When the (10-10) face of PdCo5 (space group P-3m1) (4.4 Å thick film) is calculated with HISS (remark: doubtful: it includes the strain energy of another functional's geometry), the surface energy per unit area is 1.74 J/m^2.
When the (110) face of Al2CuCo3 (space group P4mm) (7.9 Å thick film) is calculated with DFT-r2SCAN, the surface energy per unit area is 1.77 J/m^2.
When a Cl-for-S substitution (site 6 of 7) in ordered WVS3.5Se0.5 (space group P3m1) (substituted fraction x = 1/21) is calculated with rVV10, the average DOS within approximately ±0.4 eV of the Fermi level is 0.263 states/eV per atom, the spin polarisation of the electronic states near the Fermi level is -37.16 %, the net spin magnetic moment per cell is 4.36 μB and the maximum site-projected spin moment is 0.789 μB.
We ran vdW-DF2 on a (100) slab of ZnAgHf (thickness ≈ 8 Å, indices referred to the ordered cell, Au substituted for the outermost Ag) and found that its work function is 4.38 eV.
When the (001) face of α-iron disilicide (20.4 Å thick film) is calculated with DFT (LDA), the average DOS within approximately ±0.2 eV of the Fermi level is 0.461 states/eV per atom.
We ran DFT-PBEsol on L12 GaPu3 (remark: not the ground state; doubtful) and found that its E_form is -0.36 eV atom⁻¹. Measurements on it find a formation enthalpy of -158.2 kJ/mol (solution calorimetry).
When the (11-20) face of CuYMgP2 (space group P3m1) (12.0 Å thick film) is calculated with PET-OMat-S (machine-learned potential), the surface energy per unit area is 0.99 J/m^2.
We ran DFT-r2SCAN on the (001) face of Al8Ti (space group I4/mmm) (7.8 Å thick film) and found that its surface energy per unit area is 1.32 J/m^2.
When Cr2MoNbC2 (space group P4mm) is calculated with DFT-PBEsol (remark: without LO-TO splitting), the highest Γ-point phonon frequency is 697 cm-1.
We ran vdW-DF3-opt2 on GaB5N6 (space group P-62m) and found that its bulk modulus B_0 is 131 GPa.
We ran DFT-r2SCAN on the (110) surface of NbNi (space group P4/mmm) (3.8 Å film) and found that its average DOS within approximately ±0.2 eV of the Fermi level is 1.079 states/eV per atom.
When PbSnGe6Se6Te2 (space group Pm) is calculated with DFT-r2SCAN, the average electron effective mass is 0.21 m0.
We ran HSE12s on an As-for-Ti substitution in anti-CdI2-type dititanium oxide (substituted fraction x = 1/18) and found that its average DOS within approximately ±0.4 eV of the Fermi level is 0.317 states/eV per atom.
When HgPb5Se6 (space group C2/m) is calculated with DFT-PBEsol, the E_form is -0.45 eV atom⁻¹.
When the (111) face of face-centered cubic palladium (4.5 Å thick film) is calculated with DFT (LDA) (remark: doubtful: it includes the strain energy of another functional's geometry), the surface energy per unit area is 1.91 J/m^2. In the lab, Pd (fcc, Fm-3m) shows a mean surface energy of 2.1 J/m².
When the (100) face of AgCa2 (space group I4/mmm) (9.2 Å thick film) is calculated with DFT-PBEsol, the surface energy per unit area is 0.78 J/m^2.
When an isolated sheet of MgTeMoO6 (space group P2_12_12) (2-layer) is calculated with optB88-vdW, the ionisation energy is 8.14 eV.
We ran WC on Ti substituting for Hf in HfZrCr4 (space group F-43m) (1 in 4) and found that its average DOS within approximately ±0.4 eV of the Fermi level is 0.805 states/eV per atom.
When ordered CuIn0.5Al0.5Te2 (space group I-4) is calculated with PET-OMat-S (machine-learned potential), the E_form is -0.31 eV atom⁻¹.
When Cu2HgSiSSe3 (space group Cm) is calculated with DFT-PBEsol, the bulk modulus B_0 is 72 GPa.
When Al6AgNiPt2 (space group P3m1) is calculated with DFT-PBEsol, the bulk modulus B_0 is 141 GPa.
When Al2IrHf (space group Cmcm) is calculated with PET-OMat-S (machine-learned potential), the E_form is -0.78 eV atom⁻¹.
We ran DFT-PBEsol on a P-for-Mg substitution in antifluorite magnesium germanide (substituted fraction x = 1/16) (remark: doubtful) and found that its net spin magnetic moment per cell is 0.331 μB and its maximum site-projected spin moment is 0.067 μB.
When Sc4NS (space group C2/m) is calculated with DFT-PBEsol, the mean atomic volume is 17.8 Å³/atom.
When ordered YP0.75Sb0.25 (space group Cmmm) is calculated with DFT-HSE06, the theoretical energy band gap is 0.00 eV.
We ran DFT-PBEsol on ordered Hf0.5Zr0.5IrW (space group Imm2) (remark: doubtful: the cell and its end members may not have kept one structure) and found that its mixing energy relative to HfZrW4 and HfZrIr4 in the F-43m structure is -63.91 meV per atom.
When an I-for-Se substitution in CsPSSe2 (space group Immm) (substituted fraction x = 1/16) is calculated with DFT (LDA), the theoretical widest gap in the density of states around E_F is 0.611 eV and the theoretical energy gap between occupied and unoccupied states is 0.000 eV.
We ran optB88-vdW on the (100) face of InPtRhSc (space group I-4m2) (10.7 Å thick film) and found that its work function is 4.19 eV.
We ran vdW-DF3-opt2 on Y substituting for Sc in ScIrCoIn (space group F-43m) (1 in 8) and found that its average DOS within approximately ±0.4 eV of the Fermi level is 0.450 states/eV per atom.
When a Si-for-In substitution in ordered In0.5Al0.5B2N3 (space group P3m1) (substituted fraction x = 1/4) is calculated with DFT-HSE06, the theoretical widest gap in the density of states around E_F is 1.362 eV, the theoretical energy gap between occupied and unoccupied states is 1.362 eV, the net spin magnetic moment per cell is 1 μB and the maximum site-projected spin moment is 0.244 μB.
When a neutral vacant Fe site in GaFe2Sr3O9 (space group P-3m1) (45-atom simulation cell) is calculated with PBEsol+DMFT, the maximum PM-phase persistent d-shell moment is 2.892 μB and the instantaneous d-shell moment (maximum over sites) is 3.159 μB.
We ran DFT-PBEsol on the (11-20) surface of Mg4IrPtSi2 (space group P-6m2) (6.3 Å film) and found that its surface energy per unit area is 1.37 J/m^2.